* hexagonal Ga$_2$NP (P$\bar{6}$m2): r2SCAN+D3(BJ) electronic density of states near the Fermi level (within about 0.2 eV) 0.025 states/eV per atom
* Mg5S4Se (R3m): MACE-MPA-0 (machine-learned potential) G$_H$ 18.53 GPa, Hill-averaged Young's modulus 49.91 GPa, stiffness matrix element C11 85.24 GPa, stiffness matrix element C12 41.75 GPa, stiffness matrix element C13 36.23 GPa, stiffness matrix element C33 90.66 GPa
* monoclinic FePd (C2/m): PET-OMat-S (machine-learned potential) lowest optical phonon frequency at Γ (imaginary shown as negative) 124.6 1/cm
* monoclinic Ge$_2$SeTe (Cm): SevenNet-l3i5 (machine-learned potential) volume per atom 26.1 Å^3/atom
* monoclinic NbTaLi$_2$O$_6$ (C2): MACE-MPA-0+D3(BJ) (machine-learned potential) volume per atom 12.0 Å^3/atom
* hexagonal Ge$_3$Si$_3$N$_8$ (P$\bar{6}$), +3.6% biaxial strain in (0001), no Poisson relaxation: GGA-PBE strain energy E$_s$ 42.61 meV/atom, mean in-plane stress (negative in compression) 15.44 GPa
* monoclinic ZrSi$_5$N$_8$ (Pm): GFN1-xTB (tight binding) computed direct band gap 1.601 eV
* monoclinic NiV$_3$P$_4$O$_{16}$ (Pm): r²SCAN total magnetic moment per atom 0.04 μ_B/atom
* orthorhombic Al$_2$GaN$_3$ (Immm), uniaxial [100] strain of +1.6%: GGA-PBEsol volume per atom 8.8 Å^3/atom
* rock-salt LiCl (Fm-3m): GGA-PBEsol ν$_{VRH}$ 0.225, v$_L$ (polycrystal) 5.549 km s⁻¹, aggregate shear-wave velocity V$_S$ 3.308 km s⁻¹, elastic-constant Debye temperature T$_D$ 430.6 K [measured: Poisson's ratio = 0.248 (NaCl structure, polycrystal, 298 K, Voigt-Reuss-Hill average of single-crystal constants, from single-crystal elastic constants), longitudinal speed of sound = 5.17 km/s (rock salt, 300 K, Hill average of measured single-crystal constants, ultrasonic pulse), transverse speed of sound = 3.06 km/s (at 298 K), Debye temperature = 422 K (calorimetric, limit T to 0 K)]
* PbSn4Se5 (I4/mmm), -1.2% biaxial strain in the (001) plane: GGA-PBEsol a 4.175 Å, length of lattice vector c 29.96 Å, density 6.847 g/cm3, mean nearest-neighbour distance 2.953 Å, shortest center-to-vertex distance in the Sn coordination polyhedron 2.953 Å, maximum first-shell bond length around tin 3.009 Å
* trigonal CdPbS$_2$ (P3m1): GGA-PBE volume per atom 30.7 Å^3/atom
* MoSeTe, isolated sheet: GGA-PBE average in-plane Young's modulus Y$_{2D}$ 90.52 N/m
* α-cesium chloride (Pm$\bar{3}$m), (111)-plane biaxial strain: +1.5%: GGA-PBEsol a 4.098 Å, density 4.065 g/cm3, mean nearest-neighbour distance 3.488 Å, shortest center-to-vertex distance in the Cs coordination polyhedron 3.488 Å, maximum first-shell bond length around cesium 3.569 Å, strain perpendicular to the (111) plane -1.082 % [measured: unstrained CsCl (CsCl type, Pm-3m): a = 4.11 Å (form stable below 445 C); unstrained CsCl (Pm-3m): density = 3.97 g/cm³ (288 to 298 K)]
* tetragonal NiFeMn$_2$ (P4/mmm): r²SCAN (remark: doubtful: it includes the strain energy of another functional's geometry) enthalpy of formation 0.00 eV per atom
* rock salt silver fluoride (Fm$\bar{3}$m): RPBE volume per atom 17.2 Å^3/atom [measured: volume = 14.89 Å³/atom (diffraction)]
* NaCl-type tin telluride: GGA-PBE a 6.391 Å, density 6.267 g/cm3, mean nearest-neighbour distance 3.196 Å [measured: a = 6.298 Å (cubic), density = 6.5 g/cm³]
* wurtzite CdS (P63mc): DFT-LDA volume per atom 24.0 Å^3/atom [measured: volume = 25.12 Å³/atom (diffraction)]
* black arsenic: PBE+D3(BJ) a 3.744 Å, b-axis lattice constant 10.82 Å, length of lattice vector c 4.294 Å, density 5.723 g/cm3, mean nearest-neighbour distance 2.484 Å [measured: a = 3.63, b = 10.96, c = 4.45 Å (diffraction, on the paper's own axes), density = 5.577 g/cm³ (arsenolamprite, calculated from X-ray cell)]
* TaSbO5 (P2/m): MACE-MPA-0 (machine-learned potential) volume per atom 12.7 Å^3/atom
* trigonal V$_5$Ti$_3$C$_4$ (P3m1): PET-OMat-S (machine-learned potential) volume per atom 11.6 Å^3/atom
* rhombohedral Al$_3$NO$_3$ (R$\bar{3}$m), uniaxially strained by +2% along [0001], zero transverse strain: GGA-PBE strain energy E$_s$ 5.281 meV/atom, applied uniaxial stress (σ > 0 for tension) 8.964 GPa
* hexagonal iron selenide (P6$_3$/mmc), at 3 gigapascals: WC (remark: doubtful) lowest optical phonon frequency at Γ (imaginary shown as negative) 122.4 1/cm
* MgTe (Fm-3m), +1.5% biaxial strain in the (001) plane: GW (G0W0@PBE) computed direct band gap 2.986 eV [measured: unstrained MgTe (zincblende, F-43m): band gap = 3.4 eV (direct, low temperature)]